crystal	space group	case	experiment	theory	remark	result
K2SnS3	Pnma	(001) surface	-	r2SCAN	-	specific surface energy 0.23 J/m²
GaAl2P3	Cmc21	(010) surface	-	r2SCAN	-	specific surface energy 0.88 J/m²
AgCuMgSeSiTe3	P1	-	-	r²SCAN+rVV10	-	density 5.19 g/cc; E_hull (compound itself excluded from the hull) 62 meV/atom; crystal binding energy relative to isolated atoms 3.40 eV per atom
Ba2BiInSe5	Pnma	-	-	r²SCAN+rVV10	-	incompressibility 33 GPa
PdTe2	Pa-3	-	PdTe2 (P-3m1): formation enthalpy -75.75 kJ/mol (298.15 K, solution calorimetry)	r2SCAN	-	ΔH_f -0.29 eV per atom
Ca8FrGa9O42Si6Ta2Te	C2	-	-	r²SCANh	-	net spin moment 0.00 Bohr magnetons per atom
Ca2O4V	Pbam	-	-	HSE06	the magnetic order is undecided	largest site-resolved magnetic moment 0.79 μB; saturation magnetization 0.14 T; energy of the lowest non-ferromagnetic order relative to the ferromagnetic state 0.0 meV per magnetic atom
Hf3NOs2W	Fd-3m	(311)-oriented surface	-	r2SCAN	-	specific surface energy 2.95 J/m²
C6NbTi5	C2/m	-	-	r2SCAN	-	incompressibility 272 GPa
WC-type MoP	-	-	-	r2SCAN	-	ΔH_f -0.71 eV per atom
LiHf3Al2	Fd-3m	-	-	r2SCAN	-	density 8.91 g/cc; E_hull (compound itself excluded from the hull) 141 meV/atom; crystal binding energy relative to isolated atoms 4.89 eV per atom; density of states at the Fermi level 0.99 per eV per atom
Ge3N4	P31c	-	Ge3N4 (Fd-3m): shear modulus 188 GPa (laser ultrasonics)	r²SCAN+rVV10	-	elastic shear modulus 98 GPa; Young's modulus E 251 GPa
Cl7CsMg2Rb2	I4/mmm	-	-	r²SCAN+rVV10	-	net spin moment 0.00 Bohr magnetons per atom
Ta7N9	Immm	(011) surface	-	r2SCAN	-	E_vac − E_F 3.99 eV
Co2GeMn	Cmcm	(010)-oriented surface	-	the study of adsorption in BEEF-vdW (on RPBE's structures)	-	standard deviation of the hydrogen adsorption energy over the BEEF-vdW ensemble 0.07 eV; standard deviation of the nitrogen adsorption energy over the BEEF-vdW ensemble 0.30 eV; spread of the difference between the H* and N* binding energies across the BEEF-vdW ensemble 0.26 eV
Nb8W7Si3B6	I4/mcm	-	-	r2SCAN	-	incompressibility 271 GPa
N3RbZr2	P-3m1	-	-	r2SCAN	-	ΔH_f -1.50 eV per atom
Na2YF5	Cmcm	-	-	r2SCAN	-	density 3.61 g/cc; E_hull (compound itself excluded from the hull) 95 meV/atom; crystal binding energy relative to isolated atoms 4.98 eV per atom
Sr2Ir5Ga2	R-3m	(10-17) surface	-	r2SCAN	-	specific surface energy 1.52 J/m²
K5(CN2)2(NH2)	Pccn	-	-	r²SCAN+rVV10	-	incompressibility 32 GPa
La3AgSnS7	P63	(10-10) surface, another cut	-	r2SCAN	-	specific surface energy 0.67 J/m²
Sc4Zr5W2C8	C2/m	-	-	r2SCAN	-	elastic shear modulus 88 GPa; Young's modulus E 214 GPa
LiNi16IrO18	Cm	-	-	r²SCAN+U	-	theoretical band-gap energy 2.11 eV
Li2O6SnTe	Pnn2	(110)-oriented surface	-	band alignment in G0W0 (on r²SCAN's bands)	from the mean of two faces 0.4 eV apart	quasiparticle ionisation energy (IE) from G_0W_0 8.63 eV; G0W0 electron affinity 3.51 eV
BeCMg	P4/nmm	-	-	r²SCAN+rVV10	-	incompressibility 146 GPa
ClGeN	R3m	-	-	r²SCAN+rVV10	-	incompressibility 63 GPa
B2Ni7Sc3	P63/mmc	(10-11)-oriented surface, NSP calculation	-	PBEsol	-	specific surface energy 2.39 J/m²
AcFO31Rb32Ti7	P1	-	-	r²SCANh	-	ΔH_f -2.20 eV per atom
BaGa5La2	R-3m	-	-	r²SCAN+rVV10	-	net spin moment 0.00 Bohr magnetons per atom
Ag6F12Pt	R-3	-	-	r2SCAN	-	density 6.28 g/cc; E_hull (compound itself excluded from the hull) -3 meV/atom; crystal binding energy relative to isolated atoms 3.12 eV per atom; density of states at the Fermi level 0.39 per eV per atom
As6C5Zr10	R-3m	-	-	r2SCAN	-	net spin moment 0.00 Bohr magnetons per atom
InNa2PdPt	P3m1	-	-	r²SCAN+rVV10	-	density 7.19 g/cc; E_hull (compound itself excluded from the hull) 71 meV/atom; crystal binding energy relative to isolated atoms 3.41 eV per atom; density of states at the Fermi level 0.32 per eV per atom